Simulation summary

## Ge4SSe3 (Pm, monoclinic)
GW (G0W0 from PBE) results
theoretical E_g^dir: 1.287 eV

## CaCoH6Na (F-43m, cubic)
HSE06 results
theoretical E_g^dir: 4.496 eV

## silver aluminium selenide (AgAlSe2) (Ibam, orthorhombic)
PBEsol results
theoretical E_g^dir: 1.644 eV
expt.: AgAlSe2 (chalcopyrite, I-42d): band gap = 2.55 eV

## SiGeS4 (I-4), -3% biaxial strain in the (100) plane
SCAN results
theoretical E_g^dir: 3.034 eV

## C2H6Zn (P21/c, monoclinic), at 2 GPa
TASK results
theoretical E_g^dir: 6.063 eV

## HgTe3Zn2 (P1, triclinic)
mBEEF results
theoretical E_g^dir: 0.518 eV

## C8H12N4 (P-1, triclinic)
PBEsol+D3(BJ) results
theoretical E_g^dir: 3.006 eV

## CaLiP (P63/mmc, hexagonal), in the SrLiP lattice
SCAN+rVV10 results
theoretical E_g^dir: 1.842 eV

## C4F4N4SSe3Sn4 (Pm, monoclinic), +1.5% (001) biaxial strain
GW (G0W0 from PBEsol) results
theoretical E_g^dir: 4.199 eV

## BaZrV2O8 (P-3m1)
HSE06 results
theoretical E_g^dir: 4.525 eV
median ħω of optical transitions: 8.385 eV

## ClH2KO (Pmma, orthorhombic)
DD-PBE0 results
theoretical E_g^dir: 9.086 eV

## Br2HfS2 (C2/m, monoclinic), +4.5% (001) biaxial strain, out-of-plane dimension fixed
HSE06+D3 results
theoretical E_g^dir: 2.583 eV
mean in-plane normal stress in the tension-positive convention: 3.538 GPa

## PbCd4Se5 (I-4)
r2SCAN-L results
theoretical E_g^dir: 1.832 eV

## zircon-type ScPO4 (I41/amd), +2.4% uniaxial strain along [100]
HSE06 results
theoretical E_g^dir: 6.905 eV

## cadmium orthogermanate (Cd2GeO4) (I4/mmm, tetragonal)
HSE06 results
theoretical E_g^dir: 3.026 eV
median ħω of optical transitions: 9.752 eV

## perfluoropentacene (C22F14) (P21/c, monoclinic), -3% (010) biaxial strain, out-of-plane dimension fixed
HSE06+D3 results
theoretical E_g^dir: 1.071 eV
ΔE vs. the undeformed cell: 4.026 meV/atom
mean in-plane normal stress in the tension-positive convention: -1.589 GPa
expt.: C22F14 (P21/c): optical gap = 1.78 eV (film, spectroscopic ellipsometry)

## AgLuO2 (P63/mmc, hexagonal), +3.38% [0001]/[1-100] shear strain
DD-RSH-CAM results
theoretical E_g^dir: 4.953 eV

## Pb4S2SeTe (R3m, rhombohedral)
HSE06 results
theoretical E_g^dir: 0.932 eV

## AuF2Li (R-3m, rhombohedral)
r2SCAN50 results
theoretical E_g^dir: 6.944 eV

## B3N4Sc (Cm, monoclinic)
HLE17 results
theoretical E_g^dir: 0.534 eV

## NaO4Rb2Sb (I-4, tetragonal), in the K2NaSbO4 lattice
B1WC results
theoretical E_g^dir: 4.399 eV

## Ca2HgO3 (Immm, orthorhombic)
HSE06 results
theoretical E_g^dir: 2.680 eV

## Ga7As3Sb4 (R3)
HSE06 results
theoretical E_g^dir: 0.920 eV

## coesite (SiO2) (C2/c), -0.8% uniaxial strain along [001]
LDA results
remark: doubtful: a label or description may not fit the structure that was computed
theoretical E_g^dir: 5.782 eV
expt.: unstrained SiO2 (P42/mnm): optical gap = 8.75 eV (single crystal, 290 K, optical absorption threshold)